SevenNet-l3i5 (machine-learned potential) gives MgO (Fm-3m) (+3% shear strain between [001] and [110]) a total energy per atom referenced to zero strain of 3.136 meV atom⁻¹ and a σ_shear of 3.492 GPa.
r2SCAN gives α-Zr (P63/mmc) (+1% biaxial strain in the (0001) plane) a near-Fermi-level density of states (DOS, window half-width ≈ 0.2 eV) of 0.834 states/eV per atom, a mean Fermi speed of 3.473 10⁵ m/s, a ħω_p (directional average) of 4.069 eV, an in-plane Drude plasma frequency of 3.988 eV, an ωp ∥ c of 4.227 eV and a ρ × λ (directional average) of 14.44 10⁻¹⁶ Ω m².
MACE-MPA-0 (machine-learned potential) gives fluorite-type LuH2 (Fm-3m) (at 4 GPa) a cell volume per atom of 10.1 Å3/atom. When LuH2 (Fm-3m) at ambient pressure is measured, the volume is 10.62 Å³/atom (diffraction).
PBEsol predicts that trigonal N2SZr2 (P-3m1, No. 164) (at 8 GPa) has a frequency of the lowest Γ-point optical mode (negative values denote imaginary frequencies) of 168.5 1/cm, a κl,avg (300 K) of 21.96 W/mK, a lattice thermal conductivity perpendicular to the c axis at room temperature of 25.64 W/mK, a c-axis κ_lat at room temperature of 14.61 W/mK and a mean κ_lat of the monoisotopic crystal at room temperature of 23.34 W/mK.
revTPSS predicts that cubic purple plague (AuAl2) (Fm-3m, No. 225) (using the AuIn2 cell parameters) has a theoretical electronic band gap of 0.00 eV.
revPBE gives fluorite-type Ga2Pt (Fm-3m, No. 225) a near-Fermi-level density of states (DOS, window half-width ≈ 0.2 eV) of 0.431 states/eV per atom, a mean Fermi speed of 9.554 10⁵ m/s, an arithmetic mean of the Voigt and Reuss shear moduli of 20.64 GPa, a polycrystalline Young's modulus (Hill) of 58.03 GPa, a c11 of 124.2 GPa and a c12 of 91.67 GPa.
PBEsol gives cubic niobium monoxide (NbO) (Pm-3m, No. 221) a near-Fermi-level density of states (DOS, window half-width ≈ 0.2 eV) of 0.370 states/eV per atom, an arithmetic mean of the Voigt and Reuss shear moduli of 156.4 GPa, a polycrystalline Young's modulus (Hill) of 392.4 GPa, a c11 of 577.5 GPa, a c12 of 110.6 GPa and a c44 of 119.0 GPa.
PBEsol+SOC gives rock-salt niobium carbide (Fm-3m, No. 225) (ε_biax = +2% in the (001) plane) a near-Fermi-level density of states (DOS, window half-width ≈ 0.2 eV) of 0.372 states/eV per atom and a mean Fermi speed of 7.929 10⁵ m/s.
r2SCAN predicts that cubic CGe3Si4 (P-43m, No. 215) has a ρ_calc of 3.945 g/cm^3, a mean NN distance of 2.151 angstrom, a lattice constant a of 5.242 angstrom, an average distance from C to its 4 nearest neighbors of 2.024 angstrom and an average distance from Ge to its 4 nearest neighbors of 2.363 angstrom.
GW (G0W0 from PBE) gives tetragonal ordered Sc0.5In0.5N (P4/mmm, No. 123) ([001], [110] shear strain component = +2.4%) a theoretical direct gap Eg,dir of 1.424 eV.
PW91 predicts that β-molybdenum monoboride (Cmcm, No. 63) has a near-Fermi-level density of states (DOS, window half-width ≈ 0.2 eV) of 0.445 states/eV per atom and a mean Fermi speed of 5.842 10⁵ m/s.
PET-OMat-S (machine-learned potential) gives half-Heusler NiSbSc (at 5 GPa) a κl,avg (300 K) of 16.75 W/mK and a mean κ_lat of the monoisotopic crystal at room temperature of 17.36 W/mK. When NiSbSc (F-43m) at ambient pressure is measured, the thermal conductivity is 8.1 W/(m K) (295 K, measured total).
GFN1-xTB (tight binding) gives Pt (Fm-3m) (at 20 GPa) a cell volume per atom of 15.9 Å3/atom. Experimentally, Pt (Fm-3m) at ambient pressure has a volume of 15.09 Å³/atom (diffraction).
GW (G0W0 from PBE) gives LiF (Fm-3m) (+1.5% uniaxial strain along [001], other dimensions held) a theoretical direct gap Eg,dir of 13.35 eV. In experiments on unstrained LiF (NaCl structure, Fm-3m), the band gap is 13.6 eV.
optB86b-vdW gives 4H-Ag (P63/mmc) (started as P63/mmc) (remark: doubtful) a mean Fermi speed of 13.57 10⁵ m/s and a structural energy difference ΔE relative to the fcc phase of -1.67 meV atom⁻¹.
PBEsol gives zinc-blende gallium nitride a cell volume per atom of 11.4 Å3/atom. Measurements on GaN (P63mc) find a volume of 11.52 Å³/atom (diffraction).
PBE predicts that Al2PAs (P-4m2) (-1% biaxial strain in the (001) plane) has a directional harmonic mean hole mass ⟨1/mh*⟩⁻¹ of 0.283 m_0, a total energy per atom referenced to zero strain of 1.683 meV atom⁻¹ and a half-trace of the in-plane stress tensor (compression negative) of -1.228 GPa.
MEAM (force field) predicts that hexagonal titanium (Ti) (P6/mmm, No. 191) (ε_biax = -1.5% in the (0001) plane) (remark: without LO-TO splitting) has a highest phonon wavenumber at q = 0 (without LO–TO splitting) of 269 1/cm.
PET-OMAD-S (machine-learned potential) gives trigonal Os2RuTi3 (P-3m1, No. 164) a cell volume per atom of 14.3 Å3/atom.
PBE+SOC predicts that CNb2P MAX phase has a near-Fermi-level density of states (DOS, window half-width ≈ 0.2 eV) of 0.325 states/eV per atom.
PET-OMat-S (machine-learned potential) predicts that trigonal CaMg2Sb2 (P-3m1, No. 164) (ε_biax = -0.5% in the (0001) plane) has a κl,avg (300 K) of 4.452 W/mK, a lattice thermal conductivity perpendicular to the c axis at room temperature of 4.480 W/mK, a c-axis κ_lat at room temperature of 4.395 W/mK and a mean κ_lat of the monoisotopic crystal at room temperature of 4.495 W/mK. In experiments on unstrained CaMg2Sb2 (P-3m1), the thermal conductivity is 4.55 W/(m K) (polycrystal, 295 K, laser flash).
vdW-DF-cx gives rhombohedral BrKO3 (R3m, No. 160) (ε_biax = +1.2% in the (0001) plane) a cell volume per atom of 16.6 Å3/atom. Experimentally, unstrained BrKO3 (R3m) has a volume of 16.95 Å³/atom (diffraction).
PBEsol gives cubic BaPb3Se4 (Pm-3m, No. 221) a vt (polycrystal) of 1.835 km/s and a Debye temperature from elastic wave velocities of 195.5 K.
PBEsol predicts that tetragonal CuIr2W (P4/mmm, No. 123) (remark: without LO-TO splitting) has a highest phonon wavenumber at q = 0 (without LO–TO splitting) of 236 1/cm.